Computed values

| formula | symmetry | case | theory | remark | result | expt. |
|---|---|---|---|---|---|---|
| monoclinic Sr6AgN | C2/m | - | MS-B86bl | - | density of states within about 0.2 eV of the Fermi energy 0.769 states/eV per atom | - |
| Au3GeBi2 | I4/mmm | - | SevenNet-0 (machine-learned potential) | doubtful: it relaxed to a cell whose proportions differ from the given one's by over 8% | lowest q = 0 optical phonon frequency ν_opt (minus sign if imaginary) -45.18 1/cm | - |
| cubic KLiTa2O6 | Fm-3m | - | SevenNet-l3i5 (machine-learned potential) | - | bulk modulus 191 GPa | - |
| tetragonal POCl | P4/nmm | - | r2SCAN+D3(BJ) | - | calculated bandgap energy 1.2 eV | - |
| tetragonal Hf3Pt3Ge2C | I-4m2 | - | LDA | - | formation enthalpy -0.5 eV/atom | - |
| orthorhombic Ti3MoIr2 | Cmmm | biaxial ε∥ = -1%, (001) plane | GGA-PBEsol | - | calculated bandgap energy 0.0 eV | - |
| cubic VCr2 | Fd-3m | - | GGA-PBEsol | - | lowest q = 0 optical phonon frequency ν_opt (minus sign if imaginary) 209.9 1/cm | - |
| trigonal Ga2AlAsN2 | P3m1 | - | PET-MAD-S 1.6 (machine-learned potential) | - | lowest q = 0 optical phonon frequency ν_opt (minus sign if imaginary) 88.28 1/cm | - |
| rhombohedral cesium azide | R-3m | - | HSE | - | V/N 28 Å3/atom | - |
| tetragonal Cu2GaSbSe4 | I-42m | - | PET-OMat-S (machine-learned potential) | without LO-TO splitting | highest phonon wavenumber at q = 0 (without LO–TO splitting) 217 1/cm | - |
| rhombohedral KLu2FeO6 | R-3 | - | r²SCAN | - | largest atomic spin magnetic moment 2.516 μB | - |
| GaNbO4 | I-4 | - | MACE-MPA-0+D3(BJ) (machine-learned potential) | - | V/N 23 Å3/atom | GaNbO4 (C2): volume = 12.59 Å³/atom (diffraction) |